Simulation summary

* tetragonal Pd2InBi (space group P4/mmm): r2SCAN meta-GGA V/N 20 Å^3/atom
* Mn2O3 (space group R-3): r²SCAN+U+rVV10 V/N 10 Å^3/atom; vs lab value: Mn2O3 (Ia-3): volume 10.44 Å³/atom (diffraction)
* tetragonal K3CoO4 (space group I-42m): r2SCAN meta-GGA V/N 18 Å^3/atom
* tetragonal Sc4GaAs (space group I422): r2SCAN meta-GGA V/N 21 Å^3/atom
* rhombohedral CaMg4GeSb2 (space group R-3m): r2SCAN meta-GGA V/N 26 Å^3/atom
* CsFeF3 (space group C2/m): r²SCAN+rVV10 V/N 16 Å^3/atom; vs lab value: CsFeF3 (P63/mmc): volume 16.31 Å³/atom (diffraction)
* Ru4Al3B2 (space group P4/mmm): r2SCAN meta-GGA V/N 12 Å^3/atom
* rhombohedral NaLaNiMoO6 (space group R3): r²SCAN+U V/N 12 Å^3/atom